crystal & symmetry & system & method & remark & computed minimum direct energy gap [eV] & measured \\
\hline
AsGa4P3 & No. 215 & +2.4% [110] uniaxial strain & GLLB-SC & - & 1.811 & - \\
Co3Li2O8V & No. 166 & - & DFT-HSE06 & doubtful: the step to a band edge, which was taken from another method's bands, may not hold here & 2.102 & - \\
orthorhombic GeSe & - & - & LDA (VWN) & - & 0.816 & smallest direct gap 1.15 eV (single crystal, room-temperature absorption) \\
I3Sb & No. 173 & - & DFT-HSE06 & - & 1.749 & I3Sb (R-3): band gap 2.3 eV \\
Al3Ga2InSb6 & No. 6 & - & PBE0@PBE & - & 1.953 & - \\
Se8SiSn3 & No. 164 & -0.75% isotropic strain within the (0001) plane & HSE06@PBE & - & 1.306 & - \\
Hf2O8SnZr & No. 160 & - & DFT-HSE06 & - & 4.524 & - \\
stishovite (O2Si) & No. 136 & - & HSE06@PBE & - & 6.946 & optical gap 8.75 eV (single crystal, 290 K, optical absorption threshold) \\
ferroelectric LiNbO3 & R3c & -1% uniaxial strain along [11-20] & HSE06@PBE & - & 5.445 & unstrained LiNbO3 (R3c): smallest direct gap 4.3 eV (single crystal, 298 K, direct transition) \\
3C-CSi & - & +0.5% isotropic strain within the (001) plane & SCAN & - & 5.033 & unstrained CSi (cubic, F-43m): smallest direct gap 6.0 eV (300 K) \\
GeO8Si3 & No. 5 & +2% isotropic strain within the (100) plane & HSE06@PBE & - & 6.907 & - \\
GaIn3N4 & No. 6 & -1% isotropic strain within the (001) plane & DFT-r2SCAN & - & 0.365 & - \\
MgO4Zn3 & No. 8 & biaxially strained by -4.5% in the (100) plane, cell otherwise fixed & DFT-PBE & - & 1.319 & Mg0.25Zn0.75O (alloy, wurtzite, P63mc): band gap 3.8 eV (film, 300 K, optical absorption) \\
BBe2F2O3Rb & No. 155 & fixed CsBe2BO3F2 cell & HSE06@PBE & - & 7.442 & unstrained BBe2F2O3Rb (R32): optical gap 8.18 eV (UV absorption edge) \\
BiNbO6Sr2 & No. 87 & 7.5 GPa & DFT (LDA) & - & 2.010 & - \\
AlGa7N8 & No. 156 & -2% isotropic strain within the (0001) plane & DFT-PBEsol & - & 2.112 & - \\
HfO4Ti & No. 119 & +1% isotropic strain within the (110) plane & DFT (LDA) & - & 2.498 & - \\
tetragonal perovskite O3PbTi & - & 16 GPa & DFT-PBEsol & - & 1.586 & - \\
C2SiZr & No. 160 & - & DFT-PBE & - & 1.032 & - \\
SnBr2 & - & sheet & DFT-HSE06 & - & 3.472 & - \\
BiS3Sb & No. 5 & biaxially strained by +3% in the (001) plane, cell otherwise fixed & HSE06@PBE & - & 1.945 & - \\
Rb2PtS2 & Immm & -3.6% uniaxial strain along [100], other dimensions held & DFT-PBE & - & 1.867 & - \\
KC & I41/acd & - & DFT (LDA) & - & 3.263 & - \\
SnSi11 & Cm & - & RPBE & - & 0.387 & - \\